Simulation summary

orthorhombic silicon(IV) sulfide, ε_[010] = -1.5%, uniaxial
functional: HSE06+D3(BJ)
calculated band gap: 3.88 eV

calcium magnesium dioxide (P4/nmm, no. 129)
functional: vdW-DF3-opt2
calculated band gap: 2.80 eV

LiMgH3 (R3c), +2.25% shear strain between [11-20] and [1-100]
functional: HSE06
calculated band gap: 5.09 eV

AgPbSeF (P4/nmm, no. 129), (001)-plane biaxial strain: -0.5%
functional: PBEsol
calculated band gap: 1.18 eV

ordered In$_{0.5}$Ga$_{0.5}$S$_{0.5}$Se$_{0.5}$ (P6$_3$mc, no. 186)
functional: r2SCAN+D3(BJ)
calculated band gap: 1.11 eV

ordered Pb$_2$HgSe$_{2.5}$Te$_{0.5}$ (P$\bar{3}$m1, no. 164)
functional: PBEsol
calculated band gap: 0.00 eV

CeLiGe (P6$_3$/mmc, no. 194)
functional: HSE06
calculated band gap: 0.00 eV

Hf$_4$Pt$_3$NiGe$_4$ (R3m, no. 160)
functional: r2SCAN0
calculated band gap: 1.81 eV

K$_3$BiSe$_4$ (C2/m, no. 12), using the Ag$_3$BiSe$_4$ cell parameters
functional: GAM
calculated band gap: 0.00 eV

BaTiAs2O8 (P-3)
functional: HSE06
calculated band gap: 4.67 eV

MoPd$_4$ (I4/m, no. 87), (001)-plane biaxial strain: +1%
functional: HSE06
calculated band gap: 0.00 eV

trimagnesium dinitride (R$\bar{3}$c, no. 167), ε_[0001] = +0.5%, uniaxial
functional: DD-PBE0
calculated band gap: 2.38 eV
experiment: unstrained Mg3N2 (Ia-3): band gap 2.8 eV